Calculated properties

scheelite-type lutetium orthovanadate, +3% shear strain between [100] and [001] | DFT-PBEsol (remark: without LO-TO splitting) | top optical phonon 828 cm-1; vs experiment: unstrained LuVO4 (I41/a): highest zone-centre phonon = 830 cm⁻¹ (Raman)
Pb5Se4Te in R-3m, -1% biaxial strain in the (0001) plane | GFN1-xTB (tight binding) (remark: without LO-TO splitting) | top optical phonon 193 cm-1
monoclinic ordered HgSe0.5S0.25Te0.25 in Pm | Stillinger-Weber (force field) (remark: without LO-TO splitting) | top optical phonon 325 cm-1
hexagonal LuCuO2 in P6_3/mmc, -0.5% biaxial strain in the (10-10) plane | r2SCAN+D3(BJ)-ATM (remark: without LO-TO splitting) | top optical phonon 759 cm-1
cubic LiNi7 in Fm-3m, on the lattice of PtNi7 | DFT-HSE06 (remark: without LO-TO splitting) | top optical phonon 387 cm-1
rhombohedral LaAlO3 in R-3c | DFT-PBEsol (remark: without LO-TO splitting) | top optical phonon 752 cm-1
hexagonal indium oxide (In2O3) in P6_3/mmc, at 2 GPa | LC-ωPBE+SOC (remark: without LO-TO splitting) | top optical phonon 655 cm-1; vs experiment: In2O3 (cubic bixbyite, Ia-3) at ambient pressure: highest zone-centre phonon = 636.2 cm⁻¹ (single crystal, 10 K, Raman spectroscopy)
monoclinic Mg2Sb2O7 in C2/m | DFT-r2SCAN (remark: without LO-TO splitting) | top optical phonon 947 cm-1
monoclinic AgAuTe2 in C2/m | vdW-DF (remark: without LO-TO splitting) | top optical phonon 171 cm-1
tetragonal ordered In0.25Ga0.75P0.5Sb0.5 in P-4m2 | DFT-HSE06 (remark: without LO-TO splitting) | top optical phonon 333 cm-1
Hf2TiN in Cmmm | MACE-MPA-0 (machine-learned potential) (remark: without LO-TO splitting) | top optical phonon 466 cm-1
orthorhombic PdNiGeSi in Pmc2_1 | SevenNet-0 (machine-learned potential) (remark: doubtful: it relaxed to a cell whose proportions differ from the given one's by over 8%; without LO-TO splitting) | top optical phonon 341 cm-1
laurite (ruthenium disulfide), at 6 GPa | DFT-PBEsol (remark: without LO-TO splitting) | top optical phonon 456 cm-1
HfIr in P4/mmm | optB88-vdW (remark: without LO-TO splitting) | top optical phonon 132 cm-1
CsKIn2O2 in Cm, +1.2% shear strain between [001] and [010] | DFT-PBEsol (remark: without LO-TO splitting) | top optical phonon 378 cm-1
cubic ScCu4Cd in F-43m, +1.2% biaxial strain in the (110) plane | PET-MAD-S 1.6 (machine-learned potential) (remark: without LO-TO splitting) | top optical phonon 299 cm-1